First-principles data

Within PBE+D3(BJ), InGa3Se3S (space group P3m1) is found to have a hole mass (harmonic mean over directions) of 0.208 m_e.

ordered Sn0.125Si0.875C (space group #160) (+2% uniaxial strain along [11-20], other dimensions held) was studied in GFN1-xTB (tight binding), where its hole mass (harmonic mean over directions) equals 1.621 m_e.

SnGeSi2O8 (space group #5) (-0.8% uniaxial strain along [100]) was studied in PBE+D3(BJ), where its hole mass (harmonic mean over directions) equals 2.775 m_e.

Within LDA, orthorhombic ZnSiN2 (space group #33) is found to have a hole mass (harmonic mean over directions) of 1.165 m_e.

lanthanum lithium gallium oxide (La4LiGaO8) (space group #12) was studied in PBEsol (remark: doubtful), where its hole mass (harmonic mean over directions) equals 0.971 m_e.

Within LDA, ordered GeS0.5Se0.5 (space group #31) (+0.8% biaxial strain in the (010) plane) is found to have a hole mass (harmonic mean over directions) of 0.346 m_e.

Within PBE+D3(BJ), ordered W0.25Mo0.75S2 (space group #25) is found to have a hole mass (harmonic mean over directions) of 0.699 m_e, a shear modulus (Hill average) of 45.96 GPa, a Young's modulus (Hill average) of 110.7 GPa and a Poisson's ratio (Hill average) of 0.204.

Within PBE, strontium hafnium lead oxide (Sr2HfPbO6) (space group #38) (on the lattice of Sr2HfTiO6) (remark: doubtful) is found to have a hole mass (harmonic mean over directions) of 1.271 m_e.

Within r2SCAN, B1 ZnO is found to have a hole mass (harmonic mean over directions) of 0.779 m_e. Measurements on ZnO (wurtzite, P63mc) find a hole mass of 0.59 m_e (single value).

Within RPBE, lanthanum bismuth aluminum oxide (LaBiAl2O6) (space group #123) (remark: doubtful) is found to have a hole mass (harmonic mean over directions) of 1.268 m_e.

Within GLLB-SC, gallium aluminum oxide (GaAlO3) (space group #161) (-1.6% biaxial strain in the (0001) plane) is found to have a hole mass (harmonic mean over directions) of 1.700 m_e.

Within rev-vdW-DF2, Na3HF2 (space group #12) (+0.8% uniaxial strain along [100]) (remark: doubtful) is found to have a hole mass (harmonic mean over directions) of 3.094 m_e.

PbSnI4 (space group R-3m) (+1.5% biaxial strain in the (0001) plane, other dimensions held) was studied in optB88-vdW, where its hole mass (harmonic mean over directions) equals 1.070 m_e, its energy relative to the unstrained cell equals 2.130 meV/atom and its mean in-plane stress, positive in tension equals 0.501 GPa.

Within PBE, strontium aluminum hafnium oxide (SrAl2HfO6) (space group #123) (at 6 GPa) is found to have a hole mass (harmonic mean over directions) of 0.830 m_e.

Within PBEsol, 3R-MoS2 (space group #160) is found to have a hole mass (harmonic mean over directions) of 0.650 m_e. Measurements on MoS2 (2H, P63/mmc) find a hole mass of 0.8 m_e (in the basal plane, 20 K, ARPES).

Within PBEsol, SiO2 (space group #9) (-3% uniaxial strain along [100]) (remark: doubtful) is found to have a hole mass (harmonic mean over directions) of 2.181 m_e.

cadmium tin oxide (CdSnO3) (space group #12) (-3% biaxial strain in the (001) plane) was studied in r2SCAN (remark: doubtful), where its hole mass (harmonic mean over directions) equals 4.508 m_e and its energy relative to the unstrained cell equals 12.89 meV/atom.

BaSrF2Cl2 (space group Imma) (-0.5% uniaxial strain along [010]) was studied in PBE, where its hole mass (harmonic mean over directions) equals 1.871 m_e, its energy relative to the unstrained cell equals 0.122 meV/atom and its uniaxial stress, positive in tension equals -0.252 GPa.

aluminum indium gallium arsenide (AlIn2GaAs4) (space group #111) (+1.6% uniaxial strain along [001]) was studied in r2SCAN, where its hole mass (harmonic mean over directions) equals 0.113 m_e, its energy relative to the unstrained cell equals 1.378 meV/atom and its uniaxial stress, positive in tension equals 1.104 GPa.

ordered W0.5Mo0.5S2 (space group #187) was studied in PBE, where its hole mass (harmonic mean over directions) equals 0.679 m_e.

ordered AlAs0.5Sb0.5 (space group #115) was studied in PBEsol, where its hole mass (harmonic mean over directions) equals 0.185 m_e, its shear modulus (Hill average) equals 33.58 GPa, its Young's modulus (Hill average) equals 85.30 GPa, its elastic constant C11 equals 113.1 GPa and its elastic constant C12 equals 26.15 GPa.

ZrSiC2 (space group #186) was studied in PBE, where its hole mass (harmonic mean over directions) equals 0.231 m_e.

Within r2SCAN+D3(BJ), SnAsBr (space group #156) (remark: doubtful) is found to have a hole mass (harmonic mean over directions) of 0.267 m_e.

Within PBE+D3(BJ), hafnium tin iodide (HfSnI8) (space group #3) (remark: doubtful) is found to have a hole mass (harmonic mean over directions) of 0.732 m_e.